Relaxed structures from a DFT study of P on O's site in Y3Al5O12 (Ia-3d)

They can include metastable forms and reference structures, such as a clean host or a free molecule. Learned potentials proposed many of the starting structures, and made any amorphous part.

A periodic cell (Al20O47PY12, charge +7), relaxed in r2SCAN with forces of up to 0.40 eV/Å left:
80
Lattice="6.0052 6.0052 -6.0052 6.0052 6.0052 6.0052 6.0052 -6.0052 -6.0052" pbc="T T T"
O 11.603 0.616 -10.258
Al 10.448 -0.004 -9.072
Al 9.051 2.835 -8.997
Al 14.899 3.015 -8.986
Al 9.091 -2.779 -8.914
O 13.146 2.389 -8.638
O 9.339 1.184 -8.359
Al 11.962 3.025 -7.517
O 8.476 3.67 -7.321
O 7.731 -0.489 -6.678
O 6.627 -4.177 -6.362
O 11.357 1.816 -6.356
O 12.613 4.224 -6.357
Al 11.894 -0.014 -6.18
Y 14.997 4.631 -6.089
Y 8.955 1.472 -5.987
Al 8.998 -1.476 -5.938
Al 9.222 4.515 -5.856
O 7.826 5.621 -5.757
O 6.624 1.821 -5.646
O 10.203 -0.319 -5.391
O 13.758 6.434 -5.392
O 8.339 -2.592 -4.755
O 9.615 3.314 -4.693
Y 11.859 3.209 -4.592
Y 5.941 -3.009 -4.476
Al 5.887 3.02 -4.532
O 11.521 5.438 -4.288
O 6.422 -0.537 -4.222
O 12.283 0.903 -3.997
O 15.292 4.813 -3.698
O 9.278 7.2 -3.567
O 8.756 1.269 -3.534
O 7.079 3.68 -3.425
O 4.673 2.407 -3.344
O 13.238 8.52 -3.304
Y 4.653 0.032 -3.076
Y 13.433 6.117 -3.083
Y 10.487 -0.226 -3.045
Al 7.554 0.059 -2.992
Al 8.696 3.057 -3.038
Y 7.414 6.038 -2.97
Al 10.448 6.001 -2.998
O 13.208 3.575 -2.794
O 4.711 -2.348 -2.66
O 9.35 4.722 -2.453
O 8.598 -1.213 -2.378
O 2.287 1.139 -2.261
O 6.386 0.664 -1.809
O 5.53 5.373 -1.844
O 11.594 6.618 -1.813
Al 1.866 -0.655 -1.647
Y 5.963 3.031 -1.466
Y 11.827 8.938 -1.484
O 8.348 2.673 -1.262
Al 12.555 3.315 -1.227
O 3.503 3.359 -1.168
O 9.505 8.688 -1.168
O 4.199 -0.306 -0.708
O 10.153 0.477 -0.676
O 7.723 6.357 -0.634
O 11.393 4.241 -0.376
Y 9.013 4.496 -0.112
Al 9.041 7.4 -0.146
Al 6.019 0.089 -0.04
Al 11.839 0.057 -0.004
Al 8.94 1.573 -0.016
Al 12.006 6.021 -0.012
Y 3.094 1.574 0.211
O 5.405 1.83 0.393
O 6.535 4.309 0.387
O 11.267 10.244 0.375
O 10.246 6.352 0.556
O 9.511 2.728 1.229
Al 6.013 3.063 1.525
O 8.342 8.015 1.456
O 8.326 5.401 2.255
P 7.751 6.839 2.314
O 4.702 3.545 2.62
O 6.181 5.296 4.26

A periodic cell (Al20O47PY12, charge +6, atomic moments summing to 0.4 μB), relaxed in r2SCAN with forces of up to 0.41 eV/Å left:
80
Lattice="6.0052 6.0052 -6.0052 6.0052 6.0052 6.0052 6.0052 -6.0052 -6.0052" pbc="T T T"
O 11.612 0.61 -10.238
Al 10.455 0 -9.057
Al 9.065 2.839 -9.009
Al 9.067 -2.769 -8.865
O 13.165 2.404 -8.639
O 9.349 1.196 -8.37
Al 11.97 3.032 -7.521
O 8.489 3.688 -7.334
O 7.776 -0.341 -6.653
O 6.562 -4.234 -6.36
O 11.36 1.823 -6.36
O 12.608 4.233 -6.353
Al 11.897 -0.01 -6.151
Y 14.98 4.62 -6.073
Al 8.958 -1.452 -5.963
Y 8.962 1.491 -5.987
Al 9.234 4.535 -5.867
O 7.829 5.626 -5.76
O 6.605 1.839 -5.639
O 10.2 -0.321 -5.383
O 13.754 6.431 -5.367
O 8.346 -2.579 -4.759
O 9.608 3.341 -4.705
Y 11.85 3.182 -4.552
Y 5.996 -2.974 -4.521
Al 5.895 3.024 -4.508
O 11.528 5.432 -4.274
O 6.43 -0.544 -4.227
O 12.326 0.813 -4.091
O 15.298 4.812 -3.675
O 8.733 1.27 -3.556
O 9.283 7.214 -3.589
O 7.104 3.668 -3.405
O 4.666 2.411 -3.326
O 13.243 8.528 -3.297
Y 4.669 0.03 -3.071
Al 8.911 -2.973 -2.988
Y 10.486 -0.167 -3.032
Al 7.558 0.06 -2.996
Al 8.762 3.055 -3.022
Al 10.446 6.015 -3.007
Y 7.421 6.05 -2.956
Y 13.434 6.084 -3.03
O 4.729 -2.341 -2.677
O 13.226 3.567 -2.733
O 8.609 -1.201 -2.376
O 9.326 4.766 -2.44
O 6.399 0.662 -1.804
O 5.543 5.384 -1.828
O 11.581 6.631 -1.813
Al 1.852 -0.648 -1.638
Y 5.972 3.037 -1.457
Al 12.069 3.014 -1.488
Y 11.828 8.947 -1.48
O 8.36 2.669 -1.25
O 9.512 8.691 -1.168
O 3.556 3.382 -1.15
O 4.207 -0.281 -0.71
O 10.13 0.449 -0.642
O 7.736 6.36 -0.627
O 11.422 4.229 -0.401
Al 9.064 7.394 -0.153
Y 9.029 4.5 -0.115
Al 11.825 0.044 0.021
Al 6.021 0.088 -0.023
Al 8.931 1.567 0.002
Al 12.03 6.008 -0.031
Y 3.077 1.599 0.187
O 5.407 1.831 0.402
O 6.552 4.304 0.39
O 11.266 10.245 0.397
O 10.265 6.345 0.553
O 9.52 2.731 1.221
O 8.36 8.007 1.449
Al 6.012 3.067 1.532
O 8.378 5.382 2.242
P 7.781 6.811 2.278
O 4.709 3.563 2.627
O 8.271 7.123 3.729
O 6.17 5.289 4.265

A periodic cell (Al20O47PY12, charge +2, atomic moments summing to 0.6 μB), relaxed in r2SCAN with forces of up to 0.31 eV/Å left:
80
Lattice="6.0052 6.0052 -6.0052 6.0052 6.0052 6.0052 6.0052 -6.0052 -6.0052" pbc="T T T"
O 11.623 0.644 -10.232
Al 10.504 -0.036 -9.038
Al 9.023 2.851 -8.971
Al 14.988 3.005 -8.99
O 13.189 2.414 -8.682
O 9.395 1.161 -8.382
Al 11.984 3.007 -7.54
O 8.424 3.4 -7.275
O 7.789 -0.37 -6.594
O 11.45 1.779 -6.361
O 12.622 4.219 -6.418
Al 9.017 -1.475 -5.986
Al 6.005 0.01 -6.004
Y 8.997 1.503 -5.989
Al 9.005 4.521 -6.033
Y 14.979 4.486 -5.99
Al 17.857 5.884 -5.865
O 6.627 1.783 -5.649
O 7.786 5.713 -5.5
O 10.267 -0.34 -5.402
O 13.776 6.367 -5.376
O 8.384 -2.626 -4.79
O 14.402 2.591 -4.768
O 9.591 3.373 -4.824
Y 6.002 -2.985 -4.534
Al 6 2.945 -4.488
Y 11.987 3.132 -4.548
O 6.331 -0.625 -4.222
O 11.646 5.381 -4.217
O 8.624 1.178 -3.636
O 15.361 4.778 -3.612
O 9.387 7.219 -3.569
O 4.785 2.36 -3.364
O 7.233 3.591 -3.402
O 13.25 8.439 -3.361
Al 9 2.962 -3.053
Y 7.529 5.982 -3.06
Y 10.446 -0.084 -2.987
Y 4.433 0.023 -3.019
Al 7.469 -0.014 -3.02
Al 3.05 3.034 -2.952
Al 10.522 5.996 -2.996
Y 13.501 5.993 -2.985
O 4.726 -2.386 -2.676
O 10.824 2.332 -2.734
O 13.228 3.601 -2.642
O 8.621 -1.215 -2.405
O 9.413 4.742 -2.446
O 2.826 1.303 -2.097
O 5.658 5.371 -1.876
O 6.35 0.601 -1.806
O 11.65 6.599 -1.794
Al 11.934 3.079 -1.575
Y 6.039 2.947 -1.537
Y 11.986 8.992 -1.491
O 8.442 2.596 -1.258
O 3.693 3.443 -1.172
O 9.601 8.663 -1.224
O 7.837 6.365 -0.766
O 4.264 -0.397 -0.574
O 12.586 1.731 -0.594
O 10.171 0.357 -0.538
O 11.386 4.206 -0.381
Al 5.988 5.955 -0.191
Y 9.036 4.508 -0.128
Al 6.029 -0.011 -0.022
Al 8.966 1.506 0.026
Al 9.009 7.5 -0.035
Y 3.251 1.562 0.156
O 6.626 4.169 0.256
O 5.466 1.774 0.394
O 11.323 10.167 0.471
O 10.234 6.377 0.567
O 9.544 2.694 1.232
Al 6.051 3.035 1.492
P 7.076 6.205 1.933
O 8.341 5.194 2.119
O 4.788 3.602 2.603
Al 7.247 6.671 4.116
O 6.223 5.297 4.418

A periodic cell (Al40O95PY24, charge +7), relaxed in r2SCAN with forces of up to 0.18 eV/Å left:
160
Lattice="0 0 -12.0104 0 12.0104 0 12.0104 0 0" pbc="T T T"
Y 9.008 4.492 -11.979
Al 11.93 5.987 -11.97
Y 8.993 10.489 -12.007
Al 3.06 4.47 -11.907
Y 3.018 7.478 -11.941
Al 3.329 10.495 -11.906
Y 3.116 1.542 -11.792
O 1.899 11.601 -11.797
O 0.692 7.748 -11.706
O 11.396 10.182 -11.651
O 5.425 1.777 -11.627
O 6.585 4.208 -11.628
O 7.811 0.366 -11.437
O 4.185 5.674 -11.403
O 10.208 6.393 -11.408
O 9.625 2.602 -10.787
O 8.391 8.631 -10.816
O 3.667 9.274 -10.792
O 2.435 3.378 -10.708
Al 6.032 2.993 -10.472
Y 6.077 8.95 -10.515
Al 0.036 8.974 -10.535
Y 11.933 2.959 -10.448
O 11.703 0.559 -10.284
O 5.572 11.386 -10.303
O 0.371 5.391 -10.235
O 6.383 6.59 -10.243
O 9.375 10.778 -9.67
O 3.357 1.166 -9.579
O 8.652 4.762 -9.611
O 2.629 7.194 -9.631
O 7.245 2.372 -9.363
O 10.833 8.371 -9.404
O 1.264 9.622 -9.439
O 4.789 3.567 -9.349
Al 10.502 11.987 -9.092
Al 2.997 3.012 -8.958
Al 9.017 2.983 -8.998
Al 1.5 5.98 -9.011
Y 4.534 6.01 -8.994
Al 7.518 5.987 -9.014
Y 10.502 5.986 -8.998
Al 3.02 8.952 -9
Al 9.028 8.989 -9.026
Y 1.503 11.964 -8.989
Al 4.537 11.974 -9.007
Y 7.524 11.998 -9.04
O 7.24 9.614 -8.657
O 1.225 2.349 -8.619
O 10.809 3.582 -8.581
O 4.805 8.376 -8.644
O 9.417 1.19 -8.411
O 2.641 4.787 -8.365
O 8.652 7.207 -8.412
O 3.386 10.764 -8.419
O 11.634 11.371 -7.887
O 5.648 0.591 -7.802
O 6.382 5.384 -7.789
O 0.379 6.567 -7.782
Al 0.034 2.964 -7.482
Y 6.063 3.01 -7.507
Al 6.039 8.979 -7.531
Y 12.002 8.958 -7.544
O 3.583 2.652 -7.155
O 8.412 3.339 -7.199
O 2.385 8.614 -7.244
O 9.652 9.359 -7.247
O 1.78 0.319 -6.629
O 10.239 5.596 -6.576
O 4.21 6.396 -6.608
O 7.836 11.638 -6.629
O 6.628 7.767 -6.384
O 5.436 10.194 -6.389
O 11.447 1.757 -6.31
O 0.678 4.147 -6.296
Al 3.119 1.347 -6.16
Al 11.936 11.935 -6.21
Y 3.055 4.583 -6.086
Y 3.052 10.45 -6.136
Al 6.073 11.975 -6.05
Y 9.014 1.472 -6.044
Al 8.976 4.502 -6.003
Al 6.017 6.003 -6.01
Al 12.005 6.04 -6.027
Al 2.985 7.516 -6.012
Y 9.008 7.488 -6.03
Al 9.034 10.479 -6.038
O 6.609 1.772 -5.601
O 5.342 4.217 -5.639
O 11.451 7.797 -5.639
O 0.599 10.275 -5.636
O 4.291 0.28 -5.432
O 7.768 5.613 -5.377
O 1.788 6.38 -5.382
O 10.275 11.615 -5.407
O 3.526 8.689 -4.777
O 8.415 9.363 -4.814
O 9.574 3.357 -4.734
O 2.394 1.977 -4.57
Y 11.789 3.215 -4.552
Y 6.073 8.99 -4.557
Al 5.919 2.988 -4.526
Al 0.039 9.019 -4.523
O 11.615 5.425 -4.231
O 5.596 6.63 -4.211
O 6.49 11.421 -4.22
O 0.294 0.955 -3.903
O 2.33 11.402 -3.762
P 1.78 0.843 -3.686
O 3.355 4.791 -3.655
O 9.349 7.191 -3.602
O 8.832 1.25 -3.511
O 7.093 3.604 -3.382
O 10.781 9.536 -3.405
O 4.692 2.382 -3.348
O 1.262 8.477 -3.324
Y 4.725 -0.001 -3.092
Y 1.455 6.066 -3.104
Y 10.527 11.746 -3.052
Al 7.621 0.03 -2.996
Al 8.749 3.056 -3.04
Al 4.512 5.984 -2.993
Y 7.478 6.026 -3.008
Al 10.467 5.986 -3.001
Al 3.096 8.792 -3.001
Al 8.967 8.955 -3.03
Al 3.122 3.203 -2.886
O 1.242 3.533 -2.804
O 7.198 8.39 -2.659
O 4.756 9.627 -2.718
O 9.393 4.695 -2.458
O 8.656 10.753 -2.405
O 2.366 1.119 -2.264
O 3.332 7.143 -2.316
O 6.44 0.653 -1.836
O 5.596 5.349 -1.777
O 11.646 6.56 -1.802
O 0.244 11.283 -1.759
Al 1.933 11.335 -1.665
Y 11.831 8.879 -1.492
Al 5.993 9.007 -1.539
Y 6.027 3.011 -1.446
O 2.543 9.667 -1.367
O 8.404 2.649 -1.244
O 3.574 3.319 -1.152
O 9.585 8.605 -1.238
Al 0.699 3.523 -1.137
O 4.24 11.711 -0.769
O 10.233 0.419 -0.684
O 1.651 5.196 -0.705
O 7.784 6.343 -0.641
O 11.328 4.222 -0.35
O 5.373 7.786 -0.418
O 6.573 10.233 -0.414
O 0.751 1.926 -0.348
Al 6.077 0.015 -0.03
Al 11.892 0.011 -0.018
Al 9.015 1.513 -0.026
Al 6.021 6.003 -0.012
Al 8.971 7.487 -0.008

A periodic cell (Al40O95PY24, charge +6, atomic moments summing to 0.4 μB), relaxed in r2SCAN with forces of up to 0.20 eV/Å left:
160
Lattice="0 0 -12.0104 0 12.0104 0 12.0104 0 0" pbc="T T T"
Y 9.028 4.495 -11.98
Al 0.013 5.98 -11.998
Al 6.019 5.99 -12.007
Y 3.018 7.446 -11.962
Al 9 7.472 -12.006
Y 8.983 10.478 -11.996
Al 11.86 12.003 -11.988
Al 2.984 4.516 -11.943
Al 3.351 10.491 -11.894
Y 3.116 1.559 -11.8
O 1.921 11.585 -11.77
O 0.674 7.799 -11.679
O 5.421 1.778 -11.621
O 6.617 4.203 -11.622
O 11.38 10.194 -11.622
O 7.8 0.362 -11.408
O 4.214 5.635 -11.382
O 10.247 6.364 -11.42
O 9.647 2.607 -10.792
O 8.412 8.615 -10.801
O 3.684 9.28 -10.772
O 2.396 3.379 -10.739
Al 6.036 2.995 -10.471
Y 12.005 2.993 -10.477
Y 6.082 8.936 -10.502
Al 0.037 8.991 -10.511
O 5.58 11.386 -10.29
O 11.704 0.539 -10.236
O 0.39 5.387 -10.23
O 6.396 6.589 -10.228
O 3.361 1.174 -9.588
O 8.667 4.764 -9.606
O 2.641 7.196 -9.62
O 9.379 10.777 -9.645
O 7.254 2.378 -9.363
O 10.839 8.374 -9.38
O 1.269 9.632 -9.411
O 4.79 3.557 -9.348
Al 10.507 11.981 -9.051
Al 3.002 3.02 -8.965
Al 9.04 2.983 -8.999
Al 1.512 5.985 -9.003
Y 4.538 6.002 -9.003
Al 7.531 5.983 -9.002
Y 10.523 5.987 -9.001
Al 3.028 8.951 -8.998
Al 9.037 8.986 -9.011
Y 1.502 11.973 -8.969
Al 4.539 11.981 -9.006
Y 7.529 11.998 -9.028
O 1.247 2.355 -8.611
O 10.833 3.583 -8.601
O 4.815 8.371 -8.633
O 7.248 9.609 -8.65
O 9.414 1.192 -8.401
O 2.65 4.784 -8.369
O 8.664 7.201 -8.399
O 3.394 10.771 -8.409
O 5.651 0.595 -7.799
O 6.388 5.376 -7.784
O 0.393 6.567 -7.77
O 11.641 11.373 -7.841
Al 0.046 2.972 -7.484
Y 6.071 3.014 -7.5
Y 0.002 8.958 -7.519
Al 6.05 8.974 -7.523
O 3.596 2.658 -7.151
O 8.428 3.342 -7.198
O 2.398 8.611 -7.234
O 9.658 9.357 -7.23
O 1.801 0.322 -6.614
O 10.257 5.592 -6.565
O 4.216 6.39 -6.599
O 7.842 11.636 -6.62
O 6.638 7.763 -6.378
O 5.45 10.192 -6.385
O 11.447 1.765 -6.317
O 0.694 4.151 -6.293
Al 3.143 1.351 -6.159
Al 11.953 11.944 -6.157
Y 3.059 4.585 -6.07
Y 3.068 10.449 -6.134
Y 9.016 1.477 -6.028
Al 8.992 4.499 -5.998
Al 0.019 6.029 -6.003
Al 6.028 5.997 -6.003
Al 2.992 7.511 -5.996
Y 9.027 7.485 -6.02
Al 9.043 10.48 -6.022
Al 6.082 11.973 -6.046
O 6.611 1.771 -5.601
O 5.355 4.211 -5.623
O 11.464 7.791 -5.619
O 0.619 10.266 -5.62
O 4.312 0.283 -5.432
O 7.783 5.611 -5.377
O 1.803 6.377 -5.356
O 10.275 11.619 -5.391
O 3.544 8.696 -4.778
O 8.414 9.362 -4.806
O 9.583 3.36 -4.732
O 2.427 1.96 -4.551
Al 5.934 2.982 -4.506
Y 11.79 3.182 -4.529
Al 0.049 9.017 -4.5
Y 6.078 8.983 -4.548
O 11.636 5.406 -4.206
O 5.613 6.621 -4.216
O 6.49 11.41 -4.215
O 0.352 0.818 -4.036
O 2.419 11.362 -3.769
P 1.824 0.781 -3.72
O 3.356 4.775 -3.638
O 9.36 7.196 -3.607
O 8.802 1.235 -3.534
O 7.122 3.582 -3.369
O 10.781 9.55 -3.399
O 4.697 2.38 -3.321
O 1.271 8.482 -3.301
Y 4.739 11.998 -3.078
Al 7.618 0.022 -2.993
Al 8.814 3.042 -3.014
Y 1.466 6.031 -3.002
Al 4.526 5.975 -3.002
Y 7.491 6.019 -2.995
Al 10.477 5.989 -2.997
Al 3.103 8.799 -3.004
Al 8.98 8.961 -3.026
Y 10.529 11.791 -3.026
Al 3.102 3.201 -2.841
O 1.252 3.508 -2.719
O 7.208 8.387 -2.653
O 4.774 9.63 -2.707
O 9.379 4.729 -2.43
O 3.379 7.16 -2.353
O 8.66 10.753 -2.4
O 2.322 1.078 -2.264
O 6.451 0.644 -1.82
O 5.612 5.344 -1.778
O 11.633 6.581 -1.797
O 0.232 11.255 -1.746
Al 1.914 11.324 -1.622
Al 0.081 2.987 -1.462
Y 11.829 8.882 -1.475
Al 6.002 8.995 -1.528
Y 6.039 3.019 -1.442
O 2.566 9.671 -1.358
O 8.42 2.64 -1.227
O 9.585 8.605 -1.228
O 3.584 3.339 -1.13
O 4.257 11.719 -0.753
O 10.191 0.375 -0.653
O 1.792 5.602 -0.633
O 7.792 6.344 -0.62
O 11.444 4.196 -0.376
O 5.386 7.777 -0.404
O 6.577 10.224 -0.399
O 0.6 1.732 -0.348
Al 6.076 0.013 -0.017
Al 9.005 1.504 -0.001

A periodic cell (Al20O47PY12, charge +7), relaxed in r2SCAN with forces of up to 0.27 eV/Å left:
80
Lattice="6.0052 6.0052 -6.0052 6.0052 6.0052 6.0052 6.0052 -6.0052 -6.0052" pbc="T T T"
O 11.595 0.714 -10.205
Al 10.479 0.071 -8.983
Al 14.941 2.984 -8.938
O 13.183 2.312 -8.562
O 9.381 1.296 -8.28
O 8.124 4.218 -7.552
Al 11.974 3.051 -7.489
O 7.816 -0.348 -6.565
O 12.621 4.253 -6.393
Al 11.669 0.162 -6.295
O 11.379 1.875 -6.286
Al 8.982 -1.496 -5.959
Al 6.093 -0.005 -5.964
Y 14.897 4.476 -5.987
Al 9.032 4.617 -6.033
Y 8.939 1.5 -5.919
Al 17.697 6.029 -5.797
O 6.653 1.818 -5.643
O 7.771 5.819 -5.589
O 10.245 -0.32 -5.352
O 13.758 6.361 -5.333
O 9.489 3.41 -4.887
O 8.34 -2.666 -4.782
O 14.372 2.646 -4.673
Al 6.003 3.044 -4.54
Y 11.974 3.236 -4.504
Y 6.024 -2.94 -4.392
O 6.349 -0.631 -4.214
O 11.649 5.425 -4.194
O 8.586 1.202 -3.622
O 15.422 4.831 -3.58
O 9.417 7.241 -3.597
O 4.803 2.413 -3.409
O 7.207 3.681 -3.434
Y 7.539 5.998 -3.254
O 13.229 8.401 -3.266
Al 8.938 3.002 -3.081
Y 4.535 0.033 -2.951
Al 7.457 -0.014 -2.995
Al 10.522 6.009 -2.991
Y 10.33 0.036 -2.911
Al 3.039 3.038 -2.942
Y 13.533 5.96 -2.946
O 10.735 2.412 -2.763
O 4.712 -2.365 -2.613
O 13.258 3.573 -2.609
O 8.578 -1.238 -2.386
O 9.338 4.819 -2.438
O 2.792 1.205 -2.2
O 5.751 5.461 -1.853
O 6.371 0.652 -1.789
O 11.635 6.523 -1.732
Al 12.04 2.814 -1.628
Y 6.033 2.975 -1.575
Y 11.823 8.78 -1.467
O 8.361 2.652 -1.24
O 3.715 3.457 -1.163
O 9.507 8.531 -1.146
O 12.417 1.192 -0.991
O 10.088 0.315 -0.609
O 4.305 -0.334 -0.545
O 11.603 3.993 -0.39
Y 9.481 4.344 -0.275
Al 6.05 0.019 0
Al 8.89 1.486 0.003
Y 3.303 1.611 0.107
Al 9.077 7.53 0.222
O 11.44 10.255 0.246
O 7.554 6.313 0.307
O 5.499 1.838 0.365
O 10.273 6.311 0.553
O 6.566 4.278 0.727
O 9.634 2.587 1.177
P 7.39 5.316 1.509
Al 5.923 2.862 1.672
O 8.702 4.777 1.98
O 4.741 3.611 2.737
O 6.626 5.911 2.675
Al 9.018 2.947 2.921
Al 7.605 6.043 4.286

A periodic cell (Al40O95PY24, charge +7), relaxed in r2SCAN with forces of up to 0.11 eV/Å left:
160
Lattice="0 0 -12.0104 0 12.0104 0 12.0104 0 0" pbc="T T T"
Al 8.926 1.482 -11.971
Al 2.955 4.46 -11.967
Y 8.979 4.468 -11.994
Al 0.015 5.913 -11.999
Al 6.012 5.983 -11.99
Y 3.056 7.377 -11.951
Al 8.998 7.442 -11.989
Al 6.042 11.969 -11.983
Y 3.339 1.577 -11.874
O 11.488 10.226 -11.764
Al 11.701 12.002 -11.806
O 0.675 7.782 -11.676
O 5.501 1.775 -11.603
O 6.618 4.213 -11.62
O 1.78 11.793 -11.587
O 7.768 0.318 -11.365
O 4.184 5.583 -11.355
O 10.256 6.314 -11.433
O 3.489 9.346 -10.913
O 9.608 2.579 -10.762
O 2.296 3.282 -10.796
O 8.41 8.598 -10.789
Al 0.036 8.991 -10.562
Al 6.051 3.015 -10.465
Y 6.031 8.97 -10.511
Y 11.97 3.065 -10.419
O 11.613 0.677 -10.213
O 0.37 5.369 -10.224
O 6.354 6.61 -10.201
O 5.64 11.359 -10.205
O 9.439 10.789 -9.662
O 3.397 1.2 -9.604
O 8.644 4.781 -9.604
O 2.633 7.201 -9.602
O 4.764 3.547 -9.356
O 10.834 8.404 -9.422
O 1.221 9.659 -9.447
O 7.242 2.374 -9.339
Y 1.554 11.988 -9.265
Al 2.97 8.968 -9.078
Al 4.559 0.015 -9.004
Al 10.487 0.009 -9.017
Al 8.996 3.002 -8.983
Al 1.501 5.978 -9.005
Y 4.509 5.952 -8.984
Al 7.508 6 -8.997
Y 10.487 6 -9.012
Al 9.033 9.003 -9.027
Y 7.519 11.993 -8.991
Al 2.978 2.969 -8.944
O 7.281 9.607 -8.66
O 1.204 2.263 -8.554
O 10.817 3.621 -8.62
O 4.762 8.491 -8.638
O 3.335 10.844 -8.451
O 2.6 4.736 -8.402
O 8.654 7.228 -8.397
O 9.429 1.202 -8.317
O 11.769 11.433 -7.87
O 5.657 0.591 -7.769
O 6.373 5.383 -7.785
O 0.369 6.63 -7.81
Y 12.004 8.925 -7.584
Al 6.096 8.951 -7.556
Y 6.009 3.014 -7.493
Al 0.032 3.06 -7.489
O 3.516 2.555 -7.153
O 8.392 3.381 -7.208
O 2.336 8.666 -7.247
O 9.686 9.432 -7.233
O 10.227 5.644 -6.605
O 4.19 6.363 -6.647
O 7.833 11.669 -6.576
O 0.628 4.266 -6.375
O 6.617 7.767 -6.376
O 5.571 10.207 -6.418
Al 11.658 0.19 -6.333
O 11.416 1.896 -6.294
Y 3.47 10.368 -6.304
Al 2.958 7.474 -6.063
Al 6.078 0.026 -5.992
Y 8.888 1.579 -5.965
Y 3.004 4.519 -5.972
Al 8.983 4.538 -6.008
Al -0.001 6.026 -6.034
Al 5.988 5.993 -5.997
Y 8.979 7.496 -6.034
Al 9.015 10.51 -6.001
Al 3.09 1.564 -5.793
O 1.525 0.28 -5.707
O 11.396 7.813 -5.684
O 6.591 1.802 -5.611
O 5.355 4.216 -5.629
O 4.229 0.314 -5.446
O 7.772 5.65 -5.381
O 1.765 6.388 -5.383
O 10.275 11.687 -5.384
O 0.556 10.228 -5.289
O 3.643 8.605 -4.879
O 9.577 3.414 -4.78
O 8.43 9.38 -4.785
O 2.34 2.64 -4.673
Al 5.974 3.025 -4.484
Y 11.933 3.247 -4.49
Y 6.057 8.956 -4.507
P 1.357 11.284 -4.507
Al 11.859 8.812 -4.375
O 11.637 5.448 -4.21
O 5.601 6.619 -4.203
O 6.336 11.377 -4.219
O 2.677 10.757 -4.036
O 8.578 1.186 -3.628
O 9.403 7.234 -3.592
O 3.35 4.799 -3.542
O 4.758 2.376 -3.376
O 7.198 3.61 -3.359
O 1.196 8.384 -3.325
O 10.771 9.643 -3.282
O 0.604 11.897 -3.336
Al 3.02 8.902 -3.146
Y 4.543 0.006 -2.956
Al 8.96 3.014 -3.012
Y 1.504 5.948 -2.958
Al 4.492 6.019 -2.964
Y 7.486 5.992 -2.992
Al 10.468 5.971 -2.984
Al 8.954 8.986 -2.985
Al 7.443 11.99 -3.005
Y 10.314 0.033 -2.942
Al 3.008 3.008 -2.929
O 10.749 2.316 -2.761
O 1.185 3.546 -2.588
O 7.176 8.407 -2.632
O 4.667 9.605 -2.625
O 9.373 4.752 -2.374
O 8.583 10.784 -2.39
O 3.323 7.27 -2.344
O 2.778 1.16 -2.214
O 6.355 0.595 -1.776
O 5.62 5.402 -1.761
O 11.624 6.521 -1.759
Al 1.58 0.033 -1.71
Al 11.943 2.847 -1.58
O 2.064 10.23 -1.551
Y 6.028 3.03 -1.494
Y 11.849 8.755 -1.478
Al 5.934 8.977 -1.506
O 8.403 2.596 -1.217
O 3.642 3.372 -1.159
O 9.582 8.589 -1.202
O 0.411 1.202 -0.961
O 10.106 0.284 -0.594
O 1.777 5.595 -0.598
O 7.78 6.345 -0.597
O 4.29 11.625 -0.552
O 11.464 4.011 -0.356
O 5.353 7.764 -0.358
O 6.589 10.178 -0.381
Y 8.871 10.435 -0.011
Al 3.019 10.56 -0.038

A periodic cell (Al20O47PY12, charge +7), relaxed in r2SCAN with forces of up to 0.37 eV/Å left:
80
Lattice="6.0052 6.0052 -6.0052 6.0052 6.0052 6.0052 6.0052 -6.0052 -6.0052" pbc="T T T"
O 11.591 0.666 -10.282
Al 10.442 0.162 -9.072
Al 14.895 2.996 -8.966
Al 9.423 -2.532 -8.85
O 13.171 2.345 -8.633
O 9.308 1.301 -8.322
Al 12.011 3.005 -7.513
O 8.346 3.68 -7.303
O 7.66 -0.834 -6.82
O 6.738 -4.081 -6.406
O 12.605 4.234 -6.356
O 11.367 1.816 -6.337
Al 11.878 -0.026 -6.245
Y 14.986 4.599 -6.081
Y 8.955 1.536 -6.012
Al 9.055 -1.519 -5.903
Al 8.977 4.589 -5.919
O 6.655 1.773 -5.656
O 13.76 6.435 -5.456
O 10.171 -0.274 -5.407
O 7.723 5.686 -5.427
O 9.472 3.362 -4.773
O 8.36 -2.605 -4.735
Y 11.631 3.324 -4.675
Y 5.933 -3.049 -4.455
Al 5.944 2.996 -4.537
O 6.411 -0.525 -4.256
O 11.605 5.454 -4.202
O 12.171 1.221 -3.728
O 15.257 4.968 -3.67
O 8.743 1.278 -3.52
O 9.32 7.203 -3.532
P 13.52 1.734 -3.354
O 4.718 2.429 -3.356
O 7.08 3.647 -3.382
O 13.186 8.547 -3.314
Y 13.435 6.335 -3.173
Y 4.573 -0.024 -3.09
Y 10.463 -0.196 -3.012
Al 7.519 0.057 -3.001
Al 8.702 3.06 -3.019
Y 7.429 6.004 -3.04
Al 10.457 5.996 -2.951
O 13.36 3.191 -2.735
O 4.786 -2.381 -2.621
O 9.389 4.685 -2.467
O 8.57 -1.208 -2.367
O 5.473 5.374 -1.893
O 6.343 0.653 -1.819
O 11.622 6.618 -1.78
Y 11.771 8.926 -1.453
Y 6.036 2.961 -1.43
O 8.356 2.675 -1.24
O 3.613 3.328 -1.125
Al 12.718 3.55 -1.066
O 9.468 8.66 -1.142
O 10.208 0.425 -0.703
O 4.19 -0.338 -0.589
O 7.679 6.319 -0.634
O 11.316 4.251 -0.347
Al 5.994 0.082 -0.061
Al 8.998 1.529 -0.068
Al 8.932 7.399 -0.091
Al 11.939 0.048 -0.012
Y 8.984 4.481 0.017
Al 11.914 6.019 0.012
Y 3.052 1.505 0.225
O 5.406 1.807 0.425
O 6.466 4.325 0.407
O 11.273 10.21 0.395
O 10.184 6.402 0.592
O 9.597 2.574 1.202
O 8.261 8.235 1.398
Al 5.945 3.072 1.532
O 8.706 4.731 2.322
O 4.674 3.575 2.648
Al 9.082 2.982 2.921
O 8.359 6.904 3.595
Al 7.788 5.098 3.721
O 6.2 5.278 4.255
